First-principles data

[DFT-LDA] tetragonal Ir2Mo5Ti (#115): density of states within about 0.2 eV of the Fermi level = 1.035 states/eV per atom
[r2SCAN-L] hexagonal CdCaPH (#186), +1% biaxial strain in the (0001) plane: hole mass (harmonic mean over directions) = 0.698 m_e, energy relative to the unstrained cell = 1.270 meV/atom, mean in-plane stress, positive in tension = 1.127 GPa
[SevenNet-0 (machine-learned potential)] orthorhombic TiCu2SeTe2 (#36): formation energy = -0.4 eV/atom
[GGA-PBEsol] tetragonal Ag5Ti2 (#139), -1.5% uniaxial strain along [100]: density of states within about 0.2 eV of the Fermi level = 0.441 states/eV per atom, energy relative to the unstrained cell = 1.537 meV/atom, uniaxial stress, positive in tension = -1.847 GPa
[HSE] monoclinic Bi2AuCuTe6 (#8): shortest distance from Cu to its first shell of neighbours = 2.610 Å, longest distance from Cu to its first shell of neighbours = 2.626 Å
[r²SCAN] monoclinic ordered Ga0.8Al0.2Sb (#8), -1.6% biaxial strain in the (11-20) plane: energy relative to the unstrained cell = 5.730 meV/atom, mean in-plane stress, positive in tension = -1.958 GPa
[r²SCAN] AlB2-type vanadium diboride (#191), -0.8% biaxial strain in the (0001) plane: density of states within about 0.2 eV of the Fermi level = 0.381 states/eV per atom, mean Fermi velocity = 5.116 10⁵ m/s, energy relative to the unstrained cell = 2.476 meV/atom, mean in-plane stress, positive in tension = -6.425 GPa
[MACE-MPA-0 (machine-learned potential)] monoclinic TiLa2CaP4 (#10) (remark: without LO-TO splitting): highest zone-center phonon = 305 cm-1
[GAM] NaMnO2 (P2/c): magnetic moment = 0.0 μB/atom
[GGA-PBEsol] monoclinic TiCaF5 (#15): computed band gap = 0.2 eV
[vdW-DF3-opt2] orthorhombic Ti2WHfSi4 (#25): density of states within about 0.2 eV of the Fermi level = 0.494 states/eV per atom
[revTPSS] HP-clinoenstatite magnesium metasilicate, +2% biaxial strain in the (100) plane: median energy of the optical transitions = 12.46 eV
[GGA-PBEsol] rhombohedral SnMg4Se5 (#166): computed band gap = 0.8 eV
[r²SCAN] tetragonal GaSnNi4Ti2 (#123) (remark: without LO-TO splitting): highest zone-center phonon = 274 cm-1
[DFT-LDA] Fe2Ni (P-3m1), -2% biaxial strain in the (11-20) plane: density of states within about 0.2 eV of the Fermi level = 1.581 states/eV per atom, mean Fermi velocity = 2.422 10⁵ m/s, spin polarisation near the Fermi level = -14.27 %, largest spin moment on one atom = 2.000 μB
[MACE-MPA-0 (machine-learned potential)] TaPd5Zn4 (P4/mmm): formation energy = -0.5 eV/atom
[optPBE-vdW] TaMo8 (I4/mmm): volume = 16 Å³/atom
[r2SCAN+D3(BJ)] hexagonal W3VSe6Te2 (#187): density = 8.519 g/cm³, mean distance to the nearest neighbour = 2.569 Å, lattice constant a = 3.355 Å, lattice constant c = 26.63 Å, mean distance from the V site to its 6 nearest neighbours = 2.652 Å
[HSEsol] trigonal SnZr2SrBa2O9 (#164): computed smallest direct gap = 5.661 eV
[DFT-LDA] Ru2CoCu5 (P3m1) (remark: doubtful: it includes the strain energy of another functional's geometry): formation energy = 0.2 eV/atom
[PET-OMat-S (machine-learned potential)] tetragonal In5IrHf (#123): formation energy = -0.1 eV/atom
[HSE03] W2MoO6 (P-31m): volume = 11 Å³/atom
[r²SCAN] tetragonal SnAg6SO8 (#141): computed band gap = 0.0 eV
[rVV10] rhombohedral In4Te2SeS (#160), +1.5% biaxial strain in the (0001) plane: computed band gap = 0.0 eV
[GGA-PBEsol] cubic perovskite barium bismuthate, at 2 GPa: density of states within about 0.2 eV of the Fermi level = 0.160 states/eV per atom, shear modulus (Hill average) = 64.68 GPa, Young's modulus (Hill average) = 166.2 GPa, elastic constant C11 = 252.4 GPa, elastic constant C12 = 66.61 GPa, elastic constant C44 = 50.57 GPa
[HSE] Cu2ZnSiSe4 (Pmn21), -1% biaxial strain in the (010) plane: longest distance from Zn to its first shell of neighbours = 2.495 Å, strain normal to the (010) plane = 0.919 %
[SevenNet-l3i5+D3(BJ) (machine-learned potential)] hexagonal CdKCO3Cl (#187): shear modulus (Hill average) = 17.38 GPa, Young's modulus (Hill average) = 46.54 GPa, elastic constant C11 = 89.11 GPa, elastic constant C12 = 56.64 GPa, elastic constant C13 = 21.23 GPa, elastic constant C33 = 71.05 GPa
[LAK] ZrSiTe, sheet, +3% uniaxial strain along a shortest lattice vector: uniaxial stress, positive in tension = 5.055 N/m
[SCAN] cubic perovskite cesium lead chloride, -3% biaxial strain in the (001) plane: volume = 34 Å³/atom [measured: unstrained CsPbCl3 (Pm-3m): volume = 35.22 Å³/atom (diffraction)]
[SevenNet-l3i5 (machine-learned potential)] tetragonal SnK2MgS4 (#111): elastic constant C44 = 4.77 GPa, Poisson's ratio (Hill average) = 0.379
[r²SCAN] monoclinic silicon (#12): volume = 21 Å³/atom [measured: Si (Fd-3m): volume = 20.02 Å³/atom (diffraction)]
[HISS] monoclinic Zn4Cu4ScYSr2 (#12), on the lattice of Sr2YScAu4Zn4: density of states within about 0.4 eV of the Fermi level = 0.618 states/eV per atom